DFT results

According to HSE06 hybrid DFT, the strontium lead chloride SrPb₂Cl₆ in P31m, trigonal has a calculated bandgap of 4.0 eV.
According to HSE06 hybrid DFT, titanium niobate (TiNb₂O₇) in Cm, monoclinic has a calculated bandgap of 3.7 eV.
According to r2SCAN meta-GGA, γ-eucryptite (LiAlSiO4) in Pc has a calculated bandgap of 5.9 eV.
At the r2SCAN meta-GGA level, the scandium hafnium titanium nitride ScHf₂Ti₅N₈ in I4/mmm, tetragonal shows a calculated bandgap of 0.0 eV.
At the an optimally tuned hybrid with spin-orbit coupling level, α-lithium metagallate shows a calculated bandgap of 7.0 eV. Experimentally, LiGaO2 (Pna21) has a band gap of 5.6 eV (powder, optical band gap).
At the HSE06 hybrid DFT level, the lead mercury bromide PbHgBr₄ in C2/m, monoclinic shows a calculated bandgap of 2.5 eV.
At the optB86b-vdW level, the barium platinum telluride BaPtTe₂ in Cmcm, orthorhombic shows a calculated bandgap of 0.0 eV.
According to r2SCAN meta-GGA, the lithium nickel silicide Li₂Ni₃Si₄ in P-3m1, trigonal has a calculated bandgap of 0.0 eV.